First-principles data

PBEsol gives orthorhombic GaSc2N3 in Amm2, No. 38 (in the GaAl2N3 lattice) a calculated Eg (direct) of 1.560 eV.
rev-vdW-DF2 predicts that CuIrI6 in C2/m has a ΔHf of -0.39 eV per atom.
PET-OMat-S (machine-learned potential) gives A15 V3Co ((110) in-plane biaxial strain of +2%) a strain energy of 10.28 meV per atom and an average in-plane stress (σxx + σyy)/2 (tensile > 0) of 6.510 GPa.
LDA predicts that ilmenite cadmium metatitanate (under 6 GPa) has a volume of 11.0 Å³ per atom. As measured, CdTiO3 (R-3) at ambient pressure has a volume of 11.85 Å³/atom (diffraction).
r²SCAN+rVV10 gives TaAu in P4/mmm a volume of 17.1 Å³ per atom.
PBEsol gives monoclinic NbAsP in P2/c, No. 13 a ΔHf of -0.68 eV per atom.
HSE06 gives Ag2Se3 in Fdd2 (remark: doubtful: it includes the strain energy of another functional's geometry) a ΔHf of -0.03 eV per atom.
HSE06 gives HfZrTi2As2 in Cmmm (remark: doubtful: it includes the strain energy of another functional's geometry) a ΔHf of -1.08 eV per atom.
B1WC predicts that Na2Se5 in C2/m has a volume of 24.2 Å³ per atom.
r2SCAN predicts that A15 V3Ge in Pm-3n has an average DOS within approximately ±0.2 eV of the Fermi level of 1.407 states/eV per atom.
HSE06 predicts that K2NiF4-type distrontium stannate in I4/mmm, No. 139 (uniaxial strain ∥ [110]: -1%) has a calculated Eg (direct) of 4.948 eV, a strain energy of 0.808 meV per atom and a uniaxial stress (+ tensile, − compressive) of -1.653 GPa. When unstrained Sr2SnO4 (Cmce) is measured, the optical gap is 4.6 eV (roughly, at an unstated temperature, by optical absorption).
r2SCAN gives tetragonal Mo3Pt12Al in P4/mmm, No. 123 a magnetic moment of 0.34 μ_B/atom.
PBEsol gives tetragonal V7Ir in I4/mmm, No. 139 a ΔHf of -0.28 eV per atom.
PBEsol gives hexagonal CaMg6Lu in P-6m2, No. 187 a ΔHf of -0.03 eV per atom.
HSE03 gives hexagonal Zr2TeSe in P-6m2, No. 187 a calculated Eg of 0.00 eV.
Stillinger-Weber (force field) gives monoclinic Cd2HgS2Te in Cm, No. 8 a volume of 27.6 Å³ per atom.